Simulation summary

Task: estimate the r²SCAN result for V2Mn4Al3 [P-3m1, #164].
Answer: magnetization M 0.00 μB per atom

Q: What does r2SCAN+DMFT at 600 K with a fixed double counting give for LaMn2P2 [I4/mmm, #139] (double counting: fixed, kelvin: 600)?
A: The magnetic-ion contribution to the states at the poorer edge of the DMFT gap (0 if there is no gap or a wide band sets it) is 0.00 %.

Task: estimate the r2SCAN, harmonic result for Mn5Co3 [P4/mmm, #123].
Answer: softest optical mode frequency at the Γ point (r2SCAN, negative for an unstable mode) 110 cm⁻¹, frequency of the top phonon branch at Γ at the r2SCAN level, ignoring LO-TO splitting 301 cm⁻¹, DFT (r2SCAN) frequency of the lowest-lying period-doubling lattice mode (imaginary taken as negative) 57 cm⁻¹, r2SCAN most negative phonon frequency (0 if no imaginary modes) 0 cm⁻¹, maximum phonon wavenumber at the r2SCAN level 303 cm⁻¹ and centre of gravity of the r²SCAN vibrational density of states 214 cm⁻¹

Task: estimate the r²SCAN result for tungsten dinitride [P6_422, #181].
Answer: crystallographic density D_x 5.65 g/cm3, decomposition energy ΔE_d (compound minus competing phases) 173 meV atom⁻¹ and crystal binding energy relative to isolated atoms 6.15 eV atom⁻¹
In experiments on WN2 (hexagonal), the density is 7700 kg/m³.

Q: What does r2SCAN+rVV10 give for lithium oxide [Fm-3m, #225]?
A: The modulus of rigidity (G) is 77 GPa and the Young's modulus is 179 GPa.
Experiment gives Li2O (Fm-3m) a Young's modulus of 140 GPa (ceramic).

Q: What does r²SCAN give for tristrontium aluminate [R-3, #148]?
A: The enthalpy of formation is -3.18 eV atom⁻¹.
In experiments on Sr3Al2O6 (Pa-3), the formation enthalpy is -3544.7 kJ/mol (298 K).

Task: estimate the r²SCAN result for ErFe2Co3 [P6/mmm, #191] (remark: 4f levels left out).
Answer: theoretical bandgap energy 0.00 eV

Task: estimate the r²SCAN result for PrMnRhSi2 [I-4m2, #119].
Answer: crystallographic density D_x 6.78 g/cm3, decomposition energy ΔE_d (compound minus competing phases) -16 meV atom⁻¹ and N(E_F) 0.37 per eV per atom

Q: What does r²SCAN give for TaAg3 [I4/mmm] (no spin)?
A: The crystallographic density D_x is 12.27 g/cm3, the crystal binding energy relative to isolated atoms is 3.65 eV atom⁻¹ and the N(E_F) is 0.455 per eV per atom.

Q: What does HSE06+D3 give for InAlSeS2 [Cmc2_1, #36]?
A: The magnetization M is 0.00 μB per atom.

Q: What does r²SCAN give for Ti5TaN6 [P6_3/mmc, #194]?
A: The crystallographic density D_x is 7.22 g/cm3, the decomposition energy ΔE_d (compound minus competing phases) is 12 meV atom⁻¹, the crystal binding energy relative to isolated atoms is 6.84 eV atom⁻¹ and the N(E_F) is 0.45 per eV per atom.

Task: estimate the the RPA on the volume (on r2SCAN's orbitals) result for Li4SrP3 [P4/mmm, #123].
Answer: V_RPA 17.60 Å^3/atom

Task: estimate the r2SCAN+U result for the Ni7O8 (311) surface [Fm-3m, #225] (remark: may be polar).
Answer: E_surf 1.84 J/m^2

Q: What does HSE06 give for pyrochlore cadmium pyroantimonate?
A: The theoretical bandgap energy is 2.34 eV.

Task: estimate the r2SCAN+rVV10 result for NbRh [P4/mmm, #123].
Answer: V/N 15.5 Å^3/atom
Measurements on NbRh (P4/mmm) find a volume of 15.38 Å³/atom (diffraction).

Q: What does r2SCAN+rVV10 give for Ga8BiSb7 [F-43m, #216]?
A: The magnetization M is 0.00 μB per atom.

Q: What does r²SCAN give for Sc5Te2 [Cmcm]?
A: The V/N is 23.1 Å^3/atom.

Q: What does r2SCAN+U give for ZnMo2O4 [Fd-3m, #227]?
A: The modulus of rigidity (G) is 42 GPa and the Young's modulus is 116 GPa.

Q: What does r²SCAN give for inverse Heusler Mn2CoSi?
A: The modulus of rigidity (G) is 117 GPa and the Young's modulus is 284 GPa.

Task: estimate the r²SCAN result for Sr10O(PO4)6 [P3, #143].
Answer: crystallographic density D_x 4.06 g/cm3, decomposition energy ΔE_d (compound minus competing phases) 14 meV atom⁻¹ and crystal binding energy relative to isolated atoms 5.80 eV atom⁻¹

Q: What does AFQMC on cohesion (against r2SCAN+rVV10) give for CaZn2N2 [P-3m1, #164]?
A: The AFQMC correction to E_coh is -0.23 eV atom⁻¹.

Task: estimate the r²SCAN result for FePd6Au [P4/mmm].
Answer: crystallographic density D_x 12.36 g/cm3, decomposition energy ΔE_d (compound minus competing phases) 4 meV atom⁻¹, crystal binding energy relative to isolated atoms 4.21 eV atom⁻¹ and N(E_F) 0.77 per eV per atom

Task: estimate the r²SCAN result for YMn8Fe4 [Cm].
Answer: bulk modulus B_0 81 GPa

Task: estimate the r2SCAN+rVV10 result for ZnGaPS [R3m, #160].
Answer: crystallographic density D_x 4.16 g/cm3, decomposition energy ΔE_d (compound minus competing phases) 25 meV atom⁻¹ and crystal binding energy relative to isolated atoms 3.55 eV atom⁻¹

Task: estimate the r²SCAN result for cadmium selenate [F-43m, #216].
Answer: V/N 27.2 Å^3/atom

Q: What does HSE06+D3 give for PbB2Se4 [P21/c]?
A: The enthalpy of formation is -0.31 eV atom⁻¹.

Q: What does r²SCAN give for the magnesium manganite (001) surface [I4_1/amd, #141] (remark: may be polar)?
A: The E_surf is 1.13 J/m^2.

Q: What does HSE06 with independent particles, at long wavelengths give for LuBi2O4Br [P4/mmm, #123] (wavelength: 589)?
A: The HSE06 independent-particle refractive index in the long-wavelength limit is 2.23 and the static birefringence Δn (HSE06, IPA) is 0.075.

Task: estimate the r²SCAN result for pseudobrookite-type magnesium dititanate.
Answer: magnetization M 0.00 μB per atom

Task: estimate the r²SCAN result for LiCaSb [F-43m, #216].
Answer: magnetization M 0.00 μB per atom

Task: estimate the r2SCAN+rVV10 result for Y2SeS2 [Immm, #71].
Answer: theoretical bandgap energy 2.17 eV

Q: What does r²SCAN give for Ti4NiBi2 [I4/mcm, #140]?
A: The crystallographic density D_x is 8.15 g/cm3, the decomposition energy ΔE_d (compound minus competing phases) is -42 meV atom⁻¹, the crystal binding energy relative to isolated atoms is 4.32 eV atom⁻¹ and the N(E_F) is 0.55 per eV per atom.